First-principles data

W₇Mo₂Ge (R3̄m); r²SCAN; volume per atom 15.7 A^3/atom
RbSnCl₃ (R3c); r²SCAN+rVV10; volume per atom 31.7 A^3/atom
YPS₄ (P1̄); r²SCAN+rVV10; volume per atom 23.6 A^3/atom [expt.: YPS4 (I41/acd): volume = 22.47 Å³/atom (diffraction)]
Sr2RhIr3 (R-3m); r²SCAN; volume per atom 19.0 A^3/atom
Li₃AgTe₂ (Ia3̄); r²SCAN; volume per atom 23.3 A^3/atom
NbAu₅Cd (Cm); r²SCAN; volume per atom 17.8 A^3/atom
LaScO₃ (Imma); r²SCAN; volume per atom 13.3 A^3/atom [expt.: LaScO3 (Pnma): volume = 13.31 Å³/atom (diffraction)]
NbO2Br (Ama2); r²SCAN+rVV10; volume per atom 17.3 A^3/atom